Simulation summary

compound & space group & system & experimental value & functional & remark & result \\
\hline
cubic NiCuAl$_2$(110) & #225 & 8.2 Å slab & - & HISS & - & work function Φ 4.87 eV \\
tetragonal LaY$_{14}$Zr & #123 & neutral missing Y atom (site 2 of 5), 32-atom supercell, referenced to the pure elements & - & DFT-PBEsol & - & formation energy E$_f$ 1.96 eV \\
PtTa2Se6 & C2/m & - & - & optB88-vdW & - & density of states within about 0.2 eV of the Fermi energy 0.163 states/eV per atom \\
LiLa2CuO2S2 & P-4m2 & neutral La vacancy, 32-atom cell & - & DSH & doubtful & calculated widest gap in the density of states around E$_F$ 1.339 eV \\
BaMgAg & Pnma & (001) surface, 13.5 Å film & - & HSE12s & - & density of states within about 0.2 eV of the Fermi energy 0.646 states/eV per atom \\
triclinic Sr$_2$Pt$_8$SbP$_{11}$ & #1 & - & - & DFT-PBEsol & - & volume per atom 17.7 Å^3/atom \\
orthorhombic NaCNS(110) & #62 & 9.6 Å slab & - & TASK & - & ionization energy 5.57 eV \\
trigonal Hf$_2$Nb$_4$CN$_5$ & #156 & neutral N-on-C antisite defect, 48-atom supercell, referenced to the pure elements & - & BEEF-vdW & doubtful: it includes the strain energy of another functional's geometry & formation energy E$_f$ -1.40 eV \\
monoclinic Ti$_3$Pt$_4$Si$_4$ & #12 & neutral missing Ti atom (14-fold site), 33-atom supercell, referenced to the pure elements & - & r²SCAN+SOC & doubtful: it includes the strain energy of another functional's geometry & formation energy E$_f$ 1.59 eV \\
rhombohedral Y$_8$PSe$_4$S$_3$ & #166 & neutral missing Se atom (site 2 of 2), 32 atoms/cell & - & HSE12s & - & density of states within about 0.4 eV of the Fermi energy 0.336 states/eV per atom \\
rhombohedral Cd$_4$Zn$_3$Te$_7$ & #160 & Ag-on-Cd substitution (site 1 of 4), substitution level 1/12 & - & DFT-HSE06 & - & calculated widest gap in the density of states around E$_F$ 1.361 eV; calculated energy of the lowest unoccupied state relative to the highest occupied state 0.000 eV \\
Sc5ZrP6 & C2/m & (010) surface, 5.6 Å film & - & DFT-r2SCAN & - & work function Φ 3.92 eV \\
trigonal Rh$_2$Pt & #164 & Ag-on-Pt substitution, substitution level 1/9 & - & MACE-MPA-0 (machine-learned potential) & - & energy of substitution 0.67 eV \\
orthorhombic Ir$_3$CoSi$_2$ & #26 & - & - & DFT-PBEsol & - & lowest zone-centre optic mode frequency (negative when imaginary) 88.40 cm-1 \\
SrS2O6 & R3 & - & - & DFT-PBEsol & doubtful & orientationally averaged effective hole mass (harmonic average) 2.310 m_0 \\
monoclinic Ca$_2$HgBr$_6$ & #12 & neutral missing Br atom (next to 1 Ca and 2 Hg), 27 atoms/cell & - & r²SCAN+D4 & - & calculated widest gap in the density of states around E$_F$ 1.820 eV; calculated energy of the lowest unoccupied state relative to the highest occupied state 0.000 eV \\
cubic TaRhNi$_4$ & #216 & neutral missing Ta atom, 24-atom supercell, referenced to the pure elements & - & DFT-HSE06 & doubtful: it includes the strain energy of another functional's geometry & formation energy E$_f$ 3.25 eV \\
TbCo2B2 & I4/mmm & - & - & PBEsol+DMFT & not the ground state & largest screened d-shell local moment in the paramagnetic phase 0.041 μ_B; instantaneous d-shell moment (maximum over sites) 1.413 μ_B; quasiparticle mass enhancement 1.145 \\
trigonal Fe$_5$Sn & #164 & neutral Sn-on-Fe antisite defect (next to 12 Fe and 2 Sn), 36 atoms/cell & - & DFT-PBEsol & - & density of states within about 0.4 eV of the Fermi energy 0.768 states/eV per atom; degree of spin polarisation around E$_F$ -19.09 %; total magnetic moment per cell 63.53 μ_B; largest local magnetic moment (spin contribution) 2.477 μ_B \\
orthorhombic Cu$_2$GeS$_3$(100) & #44 & 7.5 Å slab & bulk Cu2GeS3 (Cc): band gap 1.65 eV (powder, 295 K, quantum-efficiency edge) & DFT-HSE06 & - & calculated minimum direct band gap 1.016 eV \\
NbWMn4 & P-3m1 & (10-10) surface, 8.1 Å film & - & DFT-PBEsol & - & average distance from each atom to its closest neighbor 2.406 Å; film thickness t from the outermost nuclear positions 7.264 Å; minimum interatomic distance 2.190 Å \\
NbAu2 & P6/mmm & (10-10) surface, 8.0 Å film & - & r²SCAN+SOC & - & work function Φ 5.28 eV \\
NiAs-type IrSb(11$\bar{2}$0) & - & 12.0 Å slab & - & PET-MAD-S 1.6 (machine-learned potential) & - & specific surface energy 1.24 J m-2 \\
trigonal NiZn$_2$Al$_6$ & #157 & - & - & SG4 & - & density of states within about 0.4 eV of the Fermi energy 0.310 states/eV per atom \\